Calculated properties

- C54 TiSi2 (Fddd): r²SCAN volume 14 Å³/atom; vs lab value: volume 14.14 Å³/atom (diffraction)
- Ca4HfO6 (R-3c): GGA-PBE volume 14 Å³/atom
- Hf1 N3 Nb2 (C2/m): GGA-PBEsol volume 11 Å³/atom
- C1 Sn1 (P6$_3$/mmc): LDA volume 23 Å³/atom
- Nb3 P4 Ta1 (Cmmm): PET-MAD-S 1.6 (machine-learned potential) (remark: doubtful: it relaxed to a cell whose proportions differ from the given one's by over 8%) volume 16 Å³/atom
- pyrochlore La$_2$Ti$_2$O$_7$ (Fd$\bar{3}$m), [110] axis strained uniaxially by +1.5%: GGA-PBE volume 13 Å³/atom; vs lab value: unstrained La2Ti2O7 (P21): volume 12.65 Å³/atom (diffraction)
- Cu1 In1 Se2 (Fdd2): GGA-PBE volume 25 Å³/atom; vs lab value: Cu1 In1 Se2 (I-42d): volume 24.29 Å³/atom (diffraction)
- Hg1 S2 Zn1 (R3m), biaxial ε$_∥$ = -2.4%, (11$\bar{2}$0) plane: GGA-PBE volume 23 Å³/atom
- fcc Pb: WC volume 31 Å³/atom; vs lab value: volume 30.32 Å³/atom (diffraction)
- B2 N1 P1 (P3m1), [1$\bar{1}$00] axis strained uniaxially by -1%: MACE-MPA-0 (machine-learned potential) volume 9 Å³/atom
- Mo1 S3 Se1 W1 (P3m1), biaxial ε$_∥$ = -0.8%, (0001) plane: GFN1-xTB (tight binding) (remark: doubtful: it relaxed to a cell whose proportions differ from the given one's by over 8%) volume 17 Å³/atom
- Cr2 Mn1 Sb3 (P$\bar{3}$m1): SevenNet-0 (machine-learned potential) volume 20 Å³/atom
- Ge2 Se3 Sn1 (P$\bar{3}$m1), biaxial ε$_∥$ = +0.5%, (0001) plane: MACE-MPA-0 (machine-learned potential) volume 24 Å³/atom
- Co3 Ni2 Si10 (Immm), biaxial ε$_∥$ = +1%, (001) plane: MACE-MPA-0 (machine-learned potential) volume 13 Å³/atom
- Cu1 Ni3 Zn4 (I4/mmm): PET-OMat-S (machine-learned potential) volume 12 Å³/atom
- Pr3InO (Pm-3m): GGA-PBEsol volume 23 Å³/atom; vs lab value: volume 24.73 Å³/atom (120 K, diffraction)